InAl2SeS2 (C2/m, #12) was studied in DFT-LDA (remark: doubtful: it includes the strain energy of another functional's geometry), where its alloy formation enthalpy from the C2/m parent compounds InAl2S3 and InAl2Se3 equals -4.415 meV/atom.
CuNbVO6 (P1, #1) was studied in GGA-PBEsol, where its average distance between Nb and its 5 nearest neighbours equals 1.929 Å.
ordered ZrS0.5Te0.25Se1.25 (P1, #1) was studied in GW (G0W0@HSE06), where its calculated energy band gap equals 0.9 eV.
Within HSEsol, MgScCu2 (Fm-3m, #225) (remark: without LO-TO splitting) is found to have a maximum zone-center phonon frequency (no LO-TO splitting) of 278 cm^-1.
ScZrInGa (P4mm, #99) was studied in r²SCAN, where its mean atomic volume equals 20 Å³ per atom.
Sc4Ga3N7 (Immm, #71) was studied in HISS, where its calculated energy band gap equals 3.0 eV.
Tl2Na2TiTe4 (C222, #21) was studied in HSE, where its calculated energy band gap equals 2.0 eV.
CsNO3 (Pmmn, #59) (+1% biaxial strain in the (100) plane) was studied in SOGGA, where its mean atomic volume equals 17 Å³ per atom. When unstrained CsNO3 (P31) is measured, the volume is 17.70 Å³/atom (diffraction).
Within r²SCAN, LaAg2GeSi (I4mm, #107) (-1.2% biaxial strain in the (001) plane) (remark: without LO-TO splitting) is found to have a maximum zone-center phonon frequency (no LO-TO splitting) of 349 cm^-1.
Within r²SCAN, CdSiN2 (I-42d, #122) is found to have a lowest q = 0 optical phonon frequency ν_opt (minus sign if imaginary) of 126.5 cm^-1.
Within r²SCAN, CoCuAu8 (Cmmm, #65) (remark: not the ground state) is found to have a net magnetization of 0.2 μB/atom.
Ge2SSe3 (C2) was studied in optB88-vdW (remark: doubtful), where its harmonic mean of the directional hole effective masses equals 0.499 m_0.
Ag2ZnSiTe4 (I-4) (on the lattice of Ag2ZnTiTe4) was studied in GGA-PBEsol, where its lowest q = 0 optical phonon frequency ν_opt (minus sign if imaginary) equals 32.84 cm^-1.
Ru3As7P5 (P1) (+3% uniaxial strain along [010], other dimensions held) was studied in r²SCAN, where its strain energy Es equals 11.08 meV/atom and its uniaxial normal stress (compression negative) equals 6.512 GPa.
Pb3Sb2S4Te2 (R-3m, #166) was studied in DFT-LDA, where its formation energy equals -0.4 eV per atom.
KSnS3 (P-1) was studied in WC, where its conduction-band effective mass equals 0.59 m_0.